Simulation summary

ordered Hg₀.₂₅Cd₀.₇₅Te (I-42m) | PET-OMAD-S (machine-learned potential) | cell volume per atom 34.4 Å3/atom
BaNiO₃ (P6₃mc) | GGA-PBEsol | cell volume per atom 12.9 Å3/atom [experiment: volume 13.20 Å³/atom (diffraction)]
Sr2Cu2HfSe5 (C2/m) | MACE-MPA-0 (machine-learned potential) | formation energy -1.27 eV atom⁻¹
MgCuPtZn₃ (Amm2) | LDA (remark: doubtful: it includes the strain energy of another functional's geometry) | ΔE_mix vs. P6/mmm MgPt₂Zn₃ and P6/mmm MgCu₂Zn₃ -25.81 meV per atom
TiPtS2Te2 (P3m1), on the lattice of SnPtS2Te2 | rVV10 (remark: without LO-TO splitting) | top zone-centre optical mode 233 cm-1
FeNi₇ (Fm-3m) | WC | DOS within ~0.2 eV of EF 1.208 states/eV per atom | spin polarization near the Fermi level -74.29 % | largest on-site spin moment 2.843 μB
HfZrTiS₆ (Cm), +2.4% [010] uniaxial strain | r²SCAN+D3(BJ) | total energy per atom referenced to zero strain 5.209 meV per atom | σ_uniaxial (tensile > 0) 3.193 GPa
Mo₂MnVPt₄ (Cmmm) | GGA-PBEsol | cell volume per atom 14.3 Å3/atom
Y₂InN (P6₃/mmc) | vdW-DF2 | DOS within ~0.2 eV of EF 0.573 states/eV per atom
CaFe2O4-type SrIn₂O₄ | GGA-PBEsol (remark: without LO-TO splitting) | top zone-centre optical mode 587 cm-1
VZrCN (R-3m) | r²SCAN | calculated band gap Eg 0.00 eV
zircon-type LuVO₄, -1.2% [001] uniaxial strain | r²SCAN | average Poisson strain 0.346 %
NaLi2ScP2 (P-3m1) | PET-OMat-S+D3(BJ) (machine-learned potential) | modulus of rigidity (Hill average) 51.41 GPa | modulus of elasticity (Hill average) 116.3 GPa | second-order elastic constant C11 150.6 GPa | second-order elastic constant C12 26.66 GPa | second-order elastic constant C13 25.41 GPa | second-order elastic constant C33 60.30 GPa
LaSeS (Cm) | HISS+SOC (remark: doubtful: it includes the strain energy of another functional's geometry) | ΔE_mix vs. Immm LaSe₂ and Immm LaS₂ 17.72 meV per atom
TaTi₅C₃ (P31m) | GGA-PBEsol | formation energy -0.66 eV atom⁻¹
SnGeO₃ (R3m) | RPA@r²SCAN | formation energy -1.42 eV atom⁻¹
Hg₃STe₂ (P6₃mc) | LDA | cell volume per atom 30.8 Å3/atom
Ba₂SrPbTe₃S (Pm) | GGA-PBEsol (remark: doubtful) | electron band mass 0.43 m0
Sr₂AgAuO₄ (C2/m), +1% biaxial strain parallel to (100) | HSE | calculated band gap Eg 1.95 eV
Au₄GeBi₂S (I4/mmm) | GGA-PBEsol | DOS within ~0.2 eV of EF 0.393 states/eV per atom
CuAgCd₂Ga₂Se₆ (P1) | PET-MAD-S 1.6 (machine-learned potential) | bulk modulus B 54 GPa
Au2InAlS2Se2 (C2) | GGA-PBEsol | lowest optical phonon frequency at Γ (imaginary shown as negative) 19.12 cm-1 | mean electronic dielectric constant ε∞ 8.555 | static refractive index n(0) averaged over directions 2.925
CaMg₅Se₆ (C2/m), under 4 GPa pressure | r²SCAN | lattice parameter along the a axis 6.677 Å | b-axis length 11.57 Å | unit cell dimension c 6.674 Å | crystallographic density Dx 4.341 g/cm3 | average nearest-neighbor distance 2.666 Å | minimum distance from Mg to its nearest neighbors 2.624 Å
MnP-type NiSi, +1% [100] uniaxial strain | HSE12 | DOS within ~0.2 eV of EF 0.195 states/eV per atom | total energy per atom referenced to zero strain 0.692 meV per atom | σ_uniaxial (tensile > 0) 1.263 GPa